Computed values

SnZrSe₂S₂ (P4̄), under 4.5 GPa pressure by LDA -> calculated energy gap 0.78 eV
C26H16O2 (P21/c), at 1 GPa by PET-OMat-S+D3(BJ) (machine-learned potential) -> volume 9.1 A^3/atom [observed: C26H16O2 (P21/c) at ambient pressure: volume 10.26 Å³/atom (296 K, diffraction)]